Calculated properties

Crystal & Space group & Case & Method & Remark & Result & experiment \\
\hline
B2 AuZn & Pm$\bar{3}$m & at p = 15 GPa & PBEsol & - & average DOS within approximately ±0.2 eV of the Fermi level 0.221 states/eV per atom; avg. Fermi velocity v$_{F}$ 15.42 10⁵ m/s; temperature of fusion (T$_{fus}$) 1308 K & AuZn (Pm-3m) at ambient pressure: melting point = 760 °C \\
trigonal WMoS$_{2}$Se$_{2}$ & P3m1 & (0001) in-plane biaxial strain of +2.4% & GFN1-xTB (tight binding) & without LO-TO splitting & highest optical phonon frequency at Γ 407 1/cm & - \\
m-HfO$_{2}$ & - & (100) in-plane biaxial strain of +1.5% & PBE & doubtful & average nearest-neighbour interatomic distance 2.103 angstrom; minimum first-shell distance around Hf 2.068 angstrom; largest Hf–ligand distance in the first coordination shell 2.306 angstrom & - \\
In6P5As & R3 & - & HSE06@PBE & - & calculated VBM–CBM gap 0.92 eV & - \\
cubic perovskite SrNbO$_{3}$ & Pm$\bar{3}$m & -1.5% strain along [110], no Poisson relaxation & PET-OMAD-S (machine-learned potential) & - & lowest ω$_{opt}$(Γ) (< 0 if imaginary) 77.78 1/cm & - \\
orthorhombic TiVO$_{4}$ (titanium vanadium oxide) & Pmn2$_{1}$ & applied [001]–[100] shear of +6.75% & PBEsol & - & average nearest-neighbour interatomic distance 1.796 angstrom; minimum first-shell distance around O 1.708 angstrom; largest O–ligand distance in the first coordination shell 1.948 angstrom & - \\
hexagonal ReB$_{2}$ & - & at p = 1.5 GPa & r2SCAN & - & calculated VBM–CBM gap 0.00 eV & - \\
Fe7Pt & Im-3m & - & LDA & - & heat of formation 0.05 eV/atom & - \\
monoclinic NaSb$_{2}$ (sodium antimonide) & C2/m & - & r2SCAN & - & mass per unit volume 4.428 g/cm^3; average nearest-neighbour interatomic distance 2.966 angstrom; a 11.76 angstrom; b-axis lattice constant 4.089 angstrom; cell parameter along the c axis 8.339 angstrom; conventional unit cell angle β 94.24 ° & - \\
TiZrPTe$_{2}$ & - & two-dimensional structure, uniaxially strained in-plane by +4.8%, normal to a shortest lattice vector, remaining dimensions unchanged & rSCAN & - & WF 5.24 eV & - \\
orthorhombic GeSi$_{3}$O$_{8}$ & Cmmm & (001) in-plane biaxial strain of +0.8% & PBEsol & - & static relative permittivity 12.1 & - \\
hcp Ir & P63/mmc & -3% biaxial strain in the (11-20) plane & MEAM (force field) & - & volume per atom 13.7 Å3/atom & unstrained Ir (Fm-3m): volume = 14.15 Å³/atom (diffraction) \\
BeAu2 & I4/mmm & - & optB88-vdW & - & volume per atom 14.5 Å3/atom & - \\
trigonal CoPt$_{2}$Ni$_{2}$Si$_{4}$ (cobalt platinum nickel silicide) & P3m1 & -0.5% strain applied along the [0001] axis & PBE & - & a 3.945 angstrom; cell parameter along the c axis 9.575 angstrom; mass per unit volume 8.737 g/cm^3; average nearest-neighbour interatomic distance 2.309 angstrom; minimum first-shell distance around Si 2.200 angstrom; largest Si–ligand distance in the first coordination shell 2.665 angstrom & - \\
HfSnS2Se2 & Pm & +2% uniaxial strain along [001] & HSEsol & - & calculated VBM–CBM gap 0.00 eV & - \\
monoclinic Ge$_{2}$SiN$_{4}$ & P2$_{1}$/m & (001) in-plane biaxial strain of +1.6% & LDA & - & calculated minimum vertical band gap 2.974 eV & - \\
tetragonal Ba$_{2}$ZrPbO$_{6}$ (barium zirconium lead oxide) & P4/mmm & (110) in-plane biaxial strain of -1% & PET-OMat-S (machine-learned potential) & - & strain energy per atom 2.667 meV/atom; average in-plane stress (tensile positive) -2.759 GPa & - \\
tetragonal BaCaAs (barium calcium arsenide) & I4/mmm & - & PBEsol & - & volume per atom 30.1 Å3/atom & - \\
orthorhombic Ni$_{2}$InSb (nickel indium antimonide) & Pmn2$_{1}$ & -4.5% strain applied along the [001] axis & PBEsol & - & volume per atom 15.9 Å3/atom & - \\
InAlO3 & Cm & -3% biaxial strain in the (001) plane, other dimensions held & PBEsol & - & average nearest-neighbour interatomic distance 1.884 angstrom; minimum first-shell distance around O 1.759 angstrom; largest O–ligand distance in the first coordination shell 2.188 angstrom & - \\
SnMgSe2 & P4mm & at 3 GPa & LDA & - & average DOS within approximately ±0.2 eV of the Fermi level 0.189 states/eV per atom; avg. Fermi velocity v$_{F}$ 4.978 10⁵ m/s & - \\
Cd2SSe & R3m & R3m order with 50% unlike pairs & SevenNet-l3i5 (machine-learned potential) & - & ΔE relative to the R3m ordered structure (25% unlike pairs) -0.283 meV/atom & - \\
SbSeI & Pnma & -1.2% biaxial strain in the (100) plane & PBE+D3(BJ) & - & calculated minimum vertical band gap 1.393 eV & - \\
wurtzite MgO & P63mc & -2% biaxial strain in the (10-10) plane & rigid-ion Morse (force field) & - & strain energy per atom 2.940 meV/atom; average in-plane stress (tensile positive) -1.888 GPa & - \\